{"formula": "Ru7Sc4SiAs5", "sg": "Amm2, no. 38", "xc": "DFT (r2SCAN)", "calculated electronic band gap [eV]": 0.00}
{"formula": "half-Heusler CoZrSb", "xc": "hybrid DFT (HSE06)", "calculated electronic band gap [eV]": 1.57}
{"formula": "Re2V", "sg": "I4/mmm, no. 139", "xc": "DFT-PBE", "calculated electronic band gap [eV]": 0.00}
{"formula": "Ag3CsS2", "sg": "C2/m, no. 12", "xc": "r2SCAN+rVV10", "calculated electronic band gap [eV]": 0.72}
{"formula": "CuRh3Tm2", "sg": "R-3m, no. 166", "xc": "DFT (r2SCAN)", "remark": "4f levels left out", "calculated electronic band gap [eV]": 0.00}
{"formula": "spinel In2HgS4", "xc": "DFT (r2SCAN)", "calculated electronic band gap [eV]": 0.94, "measured": "band gap 2.0 eV (spinel, 300 K, direct, optical)"}
{"formula": "ScCuS2", "sg": "P3m1, no. 156", "xc": "DFT-PBE", "calculated electronic band gap [eV]": 0.88, "measured": "band gap 2.05 eV (powder, diffuse reflection spectroscopy)"}
{"formula": "ZrBeN2", "sg": "I-42d, no. 122", "xc": "hybrid DFT (HSE06)", "calculated electronic band gap [eV]": 2.08}